Calculated properties

Al2PAs (R3m); WC; bulk modulus 77 GPa
LaScAl2O6 (No. 225); r2SCAN meta-GGA; energy of formation -3.42 eV per atom
CdMnTe2 (Cm), +1.5% shear strain between [100] and [010]; vdW-DF2; net moment 0.00 μB per atom
Ca4CrO6 (No. 15); r2SCAN meta-GGA; net moment 0.18 μB per atom
VPt2Se6 (P-3m1); PBE+D3(BJ); volume 20.0 Å³ per atom
Nb2Co3Ag (No. 166); MACE-MPA-0 (machine-learned potential); volume 14.1 Å³ per atom
ordered AlSb0.5As0.25P0.25 (No. 111); DFT (PBE); lowest optical phonon at the zone centre (negative if imaginary) 73.58 cm⁻¹
Mg2ZrSnO6 (P4/mmm); MACE-MPA-0 (machine-learned potential); bulk modulus 166 GPa
ScGa2AlO6 (No. 8), -0.75% (100) biaxial strain; DFT (PBE); mean electron mass 0.34 electron masses
Ti7NbC4 (R3m); r2SCAN meta-GGA (remark: doubtful: it includes the strain energy of another functional's geometry); energy of formation -0.76 eV per atom
HfO2 (P3121), +4.5% shear strain between [11-20] and [1-100]; DFT (PBE); calculated smallest direct gap 4.596 eV [lab value: unstrained HfO2 (monoclinic, P21/c): smallest direct gap = 5.61 eV (powder, 300 K, diffuse reflectance)]
Cd3MnTe4 (No. 25); DFT (PBE) (remark: doubtful: it includes the strain energy of another functional's geometry); energy of formation -0.27 eV per atom
Li2InSn (P63/mmc), at 2 GPa; WC; density of states within about 0.2 eV of the Fermi level 0.514 states/eV per atom
TiTaW2Co12 (Amm2), +1.5% biaxial strain in the (001) plane; r2SCAN meta-GGA; calculated band gap 0.00 eV
orthorhombic SrSnO3 (No. 62); DFT (PBE); hole mass (harmonic mean over directions) 2.032 m_e
BiSBr, two-dimensional structure, isotropic in-plane strain of -1.5%; DFT (PBE) (remark: doubtful); hole mass (harmonic mean over directions) 0.773 m_e